[PBEsol+D4] AuIn3As2Te2 [P-4m2] (remark: without LO-TO splitting): highest zone-center phonon = 212 cm-1
[SevenNet-l3i5 (machine-learned potential)] MoIrNiZn [I-4m2, No. 119] (remark: without LO-TO splitting): highest zone-center phonon = 184 cm-1
[r²SCAN] BaLi2HfSe3S [Cm] (remark: without LO-TO splitting): highest zone-center phonon = 361 cm-1
[r²SCAN] CaZrCo2 [P4/mmm, No. 123] (remark: without LO-TO splitting): highest zone-center phonon = 230 cm-1
[PBEsol] CsSbBr6 [R-3] (remark: without LO-TO splitting): highest zone-center phonon = 216 cm-1
[r²SCAN] KAl2NbO6 [C2/m, No. 12] (remark: without LO-TO splitting): highest zone-center phonon = 910 cm-1
[PET-OMat-S (machine-learned potential)] Ti3Zn2Ga [P4/mmm, No. 123], (001)-plane biaxial strain: +1.5%, cell clamped out of plane (remark: without LO-TO splitting): highest zone-center phonon = 236 cm-1
[PBEsol] MgLu2HfO6 [R3] (remark: without LO-TO splitting): highest zone-center phonon = 660 cm-1
[r²SCAN] Ta2Si (ditantalum silicide) [I4/mcm, No. 140], -2.4% isotropic strain within the (110) plane (remark: without LO-TO splitting): highest zone-center phonon = 482 cm-1
[r²SCAN] ZrNi4Sn [F-43m, No. 216] (remark: without LO-TO splitting): highest zone-center phonon = 349 cm-1
[HSE06] CsCo2P2 [I4/mmm, No. 139], uniaxial strain ∥ [001]: -0.8% (remark: without LO-TO splitting): highest zone-center phonon = 417 cm-1
[PBEsol] cubic antiperovskite Mg3NSb, at 6 GPa (remark: without LO-TO splitting): highest zone-center phonon = 517 cm-1
[PBEsol] Ge2SiC [P3m1, No. 156] (remark: without LO-TO splitting): highest zone-center phonon = 725 cm-1
[rVV10] WV2S2Se4 [Cm, No. 8], lattice fixed to that of WMo2S2Se4 (remark: without LO-TO splitting): highest zone-center phonon = 371 cm-1
[LDA] MgC2 (magnesium acetylide) [P42/mnm, No. 136], -0.5% isotropic strain within the (001) plane (remark: without LO-TO splitting): highest zone-center phonon = 1989 cm-1
[PBEsol] RuSn [P63/mmc] (remark: without LO-TO splitting): highest zone-center phonon = 198 cm-1
[SevenNet-l3i5 (machine-learned potential)] Ga7P2N2Sb3 [R3m, No. 160] (remark: without LO-TO splitting): highest zone-center phonon = 565 cm-1
[r²SCAN] Cd5HgO6 [C2/m] (remark: without LO-TO splitting): highest zone-center phonon = 439 cm-1
[r²SCAN+rVV10] FeGeO3 (iron metagermanate) [Pmma, No. 51] (remark: without LO-TO splitting): highest zone-center phonon = 796 cm-1
[r²SCAN] Rb2SnCd2Te4 [C2/m, No. 12] (remark: without LO-TO splitting): highest zone-center phonon = 162 cm-1
[r²SCAN] AlN (aluminum nitride), uniaxial strain ∥ [0001]: +0.5% (remark: without LO-TO splitting): highest zone-center phonon = 736 cm-1 [measured: AlN (F-43m): highest zone-centre phonon = 646 cm⁻¹ (film, infrared spectroscopic ellipsometry)]
[vdW-DF-cx] Ba2AuCu [Fm-3m], on the lattice of Ca2AuCu (remark: without LO-TO splitting): highest zone-center phonon = 161 cm-1
[PBEsol] ordered Sc0.4Ga0.6N [Imm2, No. 44] (remark: without LO-TO splitting): highest zone-center phonon = 670 cm-1
[PBEsol] Al3GaC2O2 [Fmm2], -0.8% uniaxial strain along [010] (remark: without LO-TO splitting): highest zone-center phonon = 803 cm-1
[PET-OMat-S (machine-learned potential)] Ga2Al3Sb3As2 [Imm2, No. 44] (remark: without LO-TO splitting): highest zone-center phonon = 330 cm-1
[r²SCAN+D3(BJ)] H2SeCl [P1, No. 1] (remark: without LO-TO splitting): highest zone-center phonon = 2480 cm-1
[PBEsol] NbCdGa2 [P4/mmm, No. 123], lattice fixed to that of HfCdGa2 (remark: without LO-TO splitting): highest zone-center phonon = 192 cm-1
[PBEsol] NiRu3Co4 [C222] (remark: without LO-TO splitting): highest zone-center phonon = 270 cm-1
[HSE06] CaAg5 [F-43m, No. 216] (remark: without LO-TO splitting): highest zone-center phonon = 223 cm-1
[BEEF-vdW] Ag2WS4 (silver tungsten sulfide) [I-42m, No. 121] (remark: doubtful: it relaxed to a cell whose proportions differ from the given one's by over 8%; without LO-TO splitting): highest zone-center phonon = 432 cm-1
[r²SCAN] Cd3ZnTe3S [Pmm2, No. 25], uniaxial strain ∥ [001]: +1% (remark: without LO-TO splitting): highest zone-center phonon = 254 cm-1
[MACE-MPA-0 (machine-learned potential)] Si2Ge3C [Imm2], +0.5% biaxial strain in the (001) plane (remark: without LO-TO splitting): highest zone-center phonon = 481 cm-1